First-principles data

Th3In2C(101) slab (Cmmm); r2SCAN; specific surface energy 1.05 J/m2
Heusler Ni2MnSb(331) slab (Fm-3m); r2SCAN; work function φ 4.58 eV
Hf2CuGe4(010) slab (Cmcm); LDA; specific surface energy 1.51 J/m2
MgZn4O5 (P3m1); DD-r2SCANH with spin-orbit coupling; calculated bandgap energy 3.74 eV [experiment: Mg0.2Zn0.8O (wurtzite, P63mc): band gap 3.58 eV (film, 300 K, UV-Vis transmittance and reflectance)]
K2Cu2ThS4 (C2/m); r2SCAN; total magnetic moment per atom 0.00 Bohr magnetons per atom
CdZnTeS(11-20) slab (R3m); r2SCAN; ionisation energy 5.65 eV
Ni2AlSi3 (P-4m2); r2SCAN; B_0 166 GPa
Ti2MoIn (Fm-3m), spin-orbit: if heavy; r2SCAN; ρ(300 K) for 8 nm × 8 nm wire (r2SCAN, SOC-corrected where applicable) 48.7 micro-ohm cm
ScGe2 (Cmmm), (010) surface; r2SCAN (remark: perhaps lowered by a distortion); specific surface energy 0.46 J/m2
PbGeO3(0001) slab (R-3); r2SCAN+rVV10; specific surface energy 0.14 J/m2
Sc2ZnSi2 (C2/m); r2SCAN; ρ(300 K) for 8 nm × 8 nm wire (r2SCAN, SOC-corrected where applicable) 71.0 micro-ohm cm; electron Drude lifetime τ_D at T = 300 K from r2SCAN, with spin–orbit correction if any 12.2 fs; phonon-limited electrical resistivity at 77 K from the Ziman formula 5.96 micro-ohm cm; plasma energy ħω_p calculated with r2SCAN, including any SOC shift 2.67 eV; relative increase in electron-phonon resistivity with temperature at 300 K in r²SCAN (spin-orbit correction included, if any) 0.394 % per K; resistivity along the most resistive direction divided by that along the least resistive (r²SCAN, any spin-orbit correction included) 1.35
V4W3Al (Pmmm); PBEsol; volume 14.1 Å³/atom